Compound; Space group; Case; observed; Method; Remark; Result
CuAl3P2Se2; P-4m2; -; -; PET-OMAD-S (machine-learned potential); -; "frequency of the lowest Γ-point optical mode (negative values denote imaginary frequencies) 67.21 cm⁻¹; lattice thermal conductivity at 300 K, averaged over x, y and z 9.558 W m-1 K-1; phonon thermal conductivity κph in the plane normal to c at 300 K 11.76 W m-1 K-1; κL along the c axis at 300 K 5.158 W m-1 K-1; mean κ_lat of the monoisotopic crystal at T = 300 K 9.731 W m-1 K-1"
Ti2Rh2Co3Ni; Fmmm; -; -; MACE-MPA-0 (machine-learned potential); -; K0 191 GPa
RuW; Pmma, No. 51; fixed WPt cell; -; HSEsol+SOC; -; "density of states within about 0.2 eV of the Fermi energy 0.889 states/eV per atom; Fermi-surface average of vF 3.811 10⁵ m/s"
Ba3Ca3SSe5; Cm, No. 8; -; -; r2SCAN-L; -; E_mix (ref. BaCaS2 and BaCaSe2, both R-3m) 4.413 meV per atom
CGaZr2; R3m, No. 160; -; -; r2SCAN; -; average volume per atom 17.0 Å3/atom
AgCuIn2Se4; I-4; +1.5% shear strain between [001] and [100]; AgCuIn2Se4 (alloy, I-42d): band gap = 1.09 eV (film, 300 K, optical transmission); PBEsol; -; calculated band gap 0.00 eV
MoP3TaW; R3, No. 146; -; -; PBEsol+DMFT; -; "largest persistent d-electron local moment in the paramagnet 0.110 μ_B; instantaneous d-shell moment (maximum over sites) 1.733 μ_B; ratio of the quasiparticle effective mass to the band mass 1.043"
Au2InPdSb; P3m1, No. 156; -; -; HISS; doubtful: it relaxed to a cell whose proportions differ from the given one's by over 8%; "density of states within about 0.2 eV of the Fermi energy 0.268 states/eV per atom; elastic modulus C11 121.8 GPa; elastic modulus C12 118.1 GPa; elastic modulus C13 91.09 GPa; elastic modulus C33 94.94 GPa; elastic modulus C44 19.34 GPa"
Ba3O9SnTi2; P-3m1, No. 164; -; -; PBEsol; doubtful: two programs disagree under PBEsol; static dielectric constant 158.9
BrClILi3; Cc, No. 9; +1.5% (100) biaxial strain; -; r2SCAN; -; "frequency of the lowest Γ-point optical mode (negative values denote imaginary frequencies) 38.66 cm⁻¹; mean high-frequency relative permittivity 2.733; direction-averaged n(0) 1.653"
tungsten dinitride; P-6m2, No. 187; -; -; N12-SX; -; calculated smallest direct gap 2.144 eV
TaTiW8; P-1, No. 2; -; -; BEEF-vdW; -; average volume per atom 16.3 Å3/atom
Na2AuCl; Fm-3m; -; -; EV93; -; "mean high-frequency relative permittivity 4.321; direction-averaged n(0) 2.079; birefringence Δn (ne − no) 0.000"
ordered Hf2Ga0.5Al0.5N; P-6m2, No. 187; -; -; r2SCAN+SOC; -; density of states within about 0.2 eV of the Fermi energy 0.300 states/eV per atom
CsF5Pb2; I4/mmm, No. 139; -; -; HSE06; -; calculated band gap 4.82 eV
As2Ga3N; P3m1, No. 156; +2.4% (10-10) biaxial strain; -; HSEsol; -; "density of states within about 0.2 eV of the Fermi energy 0.060 states/eV per atom; strain energy 11.11 meV per atom; average in-plane stress (tensile positive) 3.946 GPa"
Al3GaN6Sc2; P3m1, No. 156; -; -; r2SCAN; doubtful; κL along the c axis at 300 K 8.356 W m-1 K-1
O6Pb2Sn; C2/m, No. 12; -; -; PBEsol; -; K0 86 GPa
K2O4RbRe; I-4, No. 82; at p = 5 GPa; -; G0W0+BSE; -; "Eb (lowest direct exciton) 2.678 eV; lowest dipole-allowed exciton energy 4.323 eV"
AgAlF6In2; Fm-3m, No. 225; -; -; HISS; -; average volume per atom 15.6 Å3/atom
ZrV3C4; Pmm2; -; -; HSE06; -; calculated band gap 0.00 eV
zinc blende aluminium nitride; -; +1.2% shear deformation between [001] and [110]; -; AM05; -; "strain energy 0.847 meV per atom; shear stress τ 2.163 GPa"
ordered Sc0.5Al0.5N; P3m1, No. 156; uniaxially strained by -1.5% along [11-20]; -; OFR2; -; calculated smallest direct gap 3.276 eV
NNb2Ru; P-6m2, No. 187; -; -; HSE06; -; frequency of the lowest Γ-point optical mode (negative values denote imaginary frequencies) -162.8 cm⁻¹